DFT results

compound	symmetry	functional	remark	E<sub>form</sub> [eV atom⁻¹]	measured
Li<sub>2</sub>ClI	R-3m	LDA	-	-1.7	-
EuPdSb	Pnma	PBE+U	-	-0.9	-
Al<sub>2</sub>YScN<sub>4</sub>	Pm	PBEsol	-	-1.4	-
HfSi<sub>5</sub>N<sub>8</sub>	Pm	PBE	doubtful: it includes the strain energy of another functional's geometry	-1.1	-
IrLaGe	I4<sub>1</sub>md	PBE	-	-0.8	-
ScHfSi	P63/mmc	WC	-	-0.6	-
Al<sub>3</sub>Y<sub>2</sub>ScN<sub>6</sub>	P3m1	vdW-DF-C09	doubtful: it includes the strain energy of another functional's geometry	-1.6	-
Cu<sub>6</sub>S<sub>4</sub>SeTe	P3m1	PBEsol	-	-0.2	-
Cd<sub>2</sub>VGe	P4/mmm	PBE	-	0.2	-
GePb<sub>2</sub>C<sub>2</sub>Sn	P3m1	PET-MAD-S 1.6 (machine-learned potential)	-	1.0	-
CoCu<sub>2</sub>Au	F-43m	PBE	-	0.2	-
CaCdSSe	Pmm2	PBE	-	-1.2	-
thortveitite-type dimagnesium diphosphate	-	LAK	-	-2.9	-
klockmannite CuSe	P63/mmc	r²SCAN	-	-0.2	formation enthalpy -39.6 kJ/mol (at 298 K, by calorimetry)
Ge<sub>2</sub>SnS<sub>2</sub>Te	Imm2	LAK	doubtful: it includes the strain energy of another functional's geometry	-0.1	-
GaSc<sub>3</sub>N<sub>4</sub>	R-3m	PBE	doubtful: it includes the strain energy of another functional's geometry	-1.4	-
NiRb<sub>2</sub>F<sub>5</sub>	Cmcm	PBE+U	-	-2.5	-
Cr<sub>3</sub>Hf<sub>3</sub>CN<sub>5</sub>	P3m1	PET-OMat-S (machine-learned potential)	-	-1.0	-
beta-Si3N4	P63/m	r²SCAN	doubtful: it includes the strain energy of another functional's geometry	-1.3	formation enthalpy -828 kJ/mol (powder, 298.15 K, fluorine combustion calorimetry)
PbO	Cmce	rev-vdW-DF2	-	-1.2	PbO (litharge (red), P4/nmm): formation enthalpy -219 kJ/mol (298.15 K)
NbTaLu<sub>2</sub>O<sub>8</sub>	C2	MACE-MPA-0 (machine-learned potential)	-	-3.4	-
HfTi2N2O	I4mm	PBEsol	-	-2.1	-
AlGaN<sub>2</sub>	Ima2	PBEsol	-	-1.1	-
LaTe (lanthanum monotelluride)	P6<sub>3</sub>/mmc	SCAN	doubtful: it includes the strain energy of another functional's geometry	-1.7	LaTe (Fm-3m): formation enthalpy -279.2 kJ/mol (298 K, Knudsen effusion mass spectrometry)
CaY<sub>2</sub>S<sub>4</sub>	Fd-3m	PBE	doubtful	-2.1	-
Hg6S5Se	P-4m2	revTPSS	doubtful: it includes the strain energy of another functional's geometry	-0.1	-
ZrTi3Si4	Pm	LDA	-	-0.9	-
Ca<sub>4</sub>CCl<sub>4</sub>	I4/mmm	PET-OMAD-S (machine-learned potential)	-	-1.6	-
stannite CZGeS	I-42m	PBE+rVV10L	doubtful: it includes the strain energy of another functional's geometry	-0.5	-
Nb<sub>2</sub>LaKO<sub>6</sub>	P4/mmm	PBEsol	-	-2.9	-
Ti<sub>2</sub>W<sub>2</sub>Si<sub>3</sub>Ge	Pmm2	PBE	doubtful: it includes the strain energy of another functional's geometry	-0.2	-
rock-salt calcia	-	LDA	doubtful: it includes the strain energy of another functional's geometry	-3.4	formation enthalpy -151.7 kcal/mol (rock salt)